Calculated properties

As measured, unstrained LaCo5 (P6/mmm) has a volume of 14.96 Å³/atom (diffraction). CaCu5-type LaCo5 (space group P6/mmm) (+0.5% uniaxial strain along [1-100]) was studied in PBEsol, where its volume per atom equals 13.9 Å^3/atom.
In the lab, unstrained Cu2MnSnS4 (I-42m) shows an ordered moment of 4.28 μB (single crystal, for Mn, 2 K, single-crystal neutron diffraction). Within PBEsol, stannite copper manganese tin sulfide (space group I$\bar{4}$2m) (+1.5% (001) biaxial strain, out-of-plane dimension fixed) is found to have an average DOS within approximately ±0.2 eV of the Fermi level of 0.155 states/eV per atom, a spin polarization near the Fermi level of 26.14 %, a maximum spin magnetic moment on a single atom of 3.848 Bohr magnetons and an average of the two in-plane principal stresses (tension taken as positive) of 2.302 GPa.
Within PET-OMat-S+D3(BJ) (machine-learned potential), ordered MgTe$_{0.75}$Se$_{0.25}$ (space group P$\bar{4}$3m) is found to have an arithmetic mean of the Voigt and Reuss shear moduli of 10.94 GPa, a Hill Young's modulus E$_{H}$ of 30.11 GPa, a second-order elastic constant C$_{11}$ of 49.01 GPa, a second-order elastic constant C$_{12}$ of 36.20 GPa, a second-order elastic constant C$_{44}$ of 15.66 GPa and a VRH Poisson's ratio of 0.376.
Within rigid-ion Morse (force field), wurtzite magnesia (under biaxial strain of +0.75% in the (0001) plane) is found to have a strain energy per atom of 0.306 meV per atom and an average of the two in-plane principal stresses (tension taken as positive) of 0.458 GPa.